Calculations on TlRhCl₆ [C2] with r2SCAN with spin–orbit coupling yield an Eg (r2SCAN+SOC) of 1.89 eV.
With r2SCAN with spin–orbit coupling, we obtain for BaCuSiTe₃ [Pc] an Eg (r2SCAN+SOC) of 1.50 eV. Experimentally, BaCuSiTe3 (monoclinic) has a band gap of 1.65 eV.
With r2SCAN with spin–orbit coupling, we obtain for C₁₂H₁₇PS [P1] an Eg (r2SCAN+SOC) of 3.60 eV.
With r2SCAN with spin–orbit coupling, we obtain for niobium pentabromide [P1̄] an Eg (r2SCAN+SOC) of 1.66 eV. When NbBr5 (phase not stated) is measured, the band gap is 2.0 eV.
With r2SCAN with spin–orbit coupling, we obtain for Na2PtS3 [C2/m] an Eg (r2SCAN+SOC) of 1.33 eV.
Calculations on Na2PdH4 [I4/mmm] with r2SCAN with spin–orbit coupling yield an Eg (r2SCAN+SOC) of 2.50 eV.
Calculations on C₄H₄BrN₂O₃Rb [P2₁/c] with r2SCAN with spin–orbit coupling yield an Eg (r2SCAN+SOC) of 3.44 eV.
With r2SCAN with spin–orbit coupling, we obtain for La₂YInO₆ [P2₁/c] an Eg (r2SCAN+SOC) of 4.71 eV.
Calculations on NaBaHgAs [F4̄3m] with r2SCAN with spin–orbit coupling yield an Eg (r2SCAN+SOC) of 0.91 eV.
With r2SCAN with spin–orbit coupling, we obtain for TlSrInF₆ [Imma] an Eg (r2SCAN+SOC) of 4.98 eV.
Calculations on RbWSbO6 [Ima2] with r2SCAN with spin–orbit coupling yield an Eg (r2SCAN+SOC) of 3.37 eV.
Calculations on La₃SbS₆ [Cmc2₁] with r2SCAN with spin–orbit coupling yield an Eg (r2SCAN+SOC) of 1.54 eV.
With r2SCAN with spin–orbit coupling, we obtain for Pb₄O₂SCl₂ [C2/m] an Eg (r2SCAN+SOC) of 1.75 eV.
Calculations on Sr₂Re₆S₁₁ [R3̄c] with r2SCAN with spin–orbit coupling yield an Eg (r2SCAN+SOC) of 1.50 eV.
Calculations on ordered K₁.₅Li₀.₅Se [Ibam] with r2SCAN with spin–orbit coupling yield an Eg (r2SCAN+SOC) of 2.52 eV.
With r2SCAN with spin–orbit coupling, we obtain for Sr(AsF₆)(BF₄) [Pnma] an Eg (r2SCAN+SOC) of 6.42 eV.
Calculations on C₁₃H₁₅F₅OZn [P1̄] with r2SCAN with spin–orbit coupling yield an Eg (r2SCAN+SOC) of 4.57 eV.
Calculations on SiOF2 [Pbcm] with r2SCAN with spin–orbit coupling yield an Eg (r2SCAN+SOC) of 7.34 eV.
With r2SCAN with spin–orbit coupling, we obtain for Rb₂PdC₂ [P3̄m1] an Eg (r2SCAN+SOC) of 1.65 eV. Experimentally, it has an optical gap of 2.77 eV (at the absorption edge's inflection point, at an unstated temperature, by diffuse reflectance, on a powder).
Calculations on Na₂CdPtO₄ [P2/m] with r2SCAN with spin–orbit coupling yield an Eg (r2SCAN+SOC) of 1.19 eV.
With r2SCAN with spin–orbit coupling, we obtain for technetium dibromide [C2/m] an Eg (r2SCAN+SOC) of 0.79 eV.
Calculations on Cs₂Ce₂S₅ [Cmce] with r2SCAN with spin–orbit coupling yield an Eg (r2SCAN+SOC) of 0.59 eV.
Calculations on ordered Hf₀.₅Zr₀.₅O₂ [P2₁/c] with r2SCAN with spin–orbit coupling yield an Eg (r2SCAN+SOC) of 4.26 eV.
With r2SCAN with spin–orbit coupling, we obtain for CsBaSbF₆ [P3] an Eg (r2SCAN+SOC) of 5.37 eV.
Calculations on C₄H₄O₆Pb [P2₁2₁2₁] with r2SCAN with spin–orbit coupling yield an Eg (r2SCAN+SOC) of 3.99 eV.
Calculations on FrPtAtO₆ [P312] with r2SCAN with spin–orbit coupling yield an Eg (r2SCAN+SOC) of 1.00 eV.
Calculations on ordered Ba₂SiTe₂.₅Se₁.₅ [P1] with r2SCAN with spin–orbit coupling yield an Eg (r2SCAN+SOC) of 1.66 eV.
With r2SCAN with spin–orbit coupling, we obtain for BaCaPuO₆ [P3̄1c] an Eg (r2SCAN+SOC) of 0.42 eV.
With r2SCAN with spin–orbit coupling, we obtain for skutterudite Sn₃Ir₂S₃ an Eg (r2SCAN+SOC) of 0.99 eV.
Calculations on Tl₂Ge₂S₅ [C2/c] with r2SCAN with spin–orbit coupling yield an Eg (r2SCAN+SOC) of 2.21 eV. As measured, Tl2Ge2S5 (phase not stated) has a band gap of 2.6 eV.
With r2SCAN with spin–orbit coupling, we obtain for Li₃Sc₃HfSe₈ [R3̄m] an Eg (r2SCAN+SOC) of 1.12 eV.
With r2SCAN with spin–orbit coupling, we obtain for Y2BiF11 [Ibam] an Eg (r2SCAN+SOC) of 1.99 eV.